crystal	space group	case	theory	remark	result	observed
Cd2TeSe	P63mc	-	PBE	doubtful: it includes the strain energy of another functional's geometry	formation energy -0.51 eV per atom	-
MoTe₂	-	two-dimensional (2D) nanosheet, 2L, parallel, top-layer Te over bottom-layer Mo	HSE06@PBE	doubtful: the step to a band edge, which was taken from another method's bands, may not hold here	calculated band gap 1.46 eV	-
Fe₃Ni	P4/mmm	-	PBEsol	-	lattice constant a 3.904 Å; lattice constant c 2.904 Å; density 8.491 g/cm³; mean distance to the nearest neighbour 2.432 Å; mean distance from Ni to its 8 nearest neighbours 2.432 Å	-
matlockite-type BaFBr	-	-	PET-MAD-S 1.6 (machine-learned potential)	-	formation energy -3.53 eV per atom	-
Ba₂F₂IBr	P4mm	SL with (m, n) = (1, 1)	r2SCAN	-	highest zone-centre vibration of the computed cell 260.1 cm⁻¹	-
CdI2	-	sheet, two layers, parallel, I over a deeper I	PBE	-	electron affinity 3.89 eV	-
rhombohedral LaAlO3	R-3c	-	GW (G0W0@PBE)	-	calculated band gap 5.83 eV	band gap 5.6 eV (perovskite)
TaVC₂	Imm2	-	PBE	-	density of states within about 0.4 eV of the Fermi level 0.811 states/eV per atom	-
ordered Mo₃Si₀.₅Ge₀.₅	Pm-3	SL with (m, n) = (1, 1)	PBEsol	doubtful: it includes the strain energy of another functional's geometry	formation energy -0.29 eV per atom	-
CoNiSi₂Ge₂	P4/mmm	SL with (m, n) = (2, 2)	r2SCAN	-	density of states within about 0.4 eV of the Fermi level 0.262 states/eV per atom	-
SnSb	P6/mmm	4 + 4 superlattice	PBEsol	-	volume 27.4 Å³ per atom	SnSb (Fm-3m): volume 28.79 Å³/atom (diffraction)
PbHgTe₂	-	two-dimensional (2D) nanosheet, bilayer, parallel stacking, Te above a hollow site	r²SCAN+D3(BJ)	doubtful	electron affinity 4.74 eV	-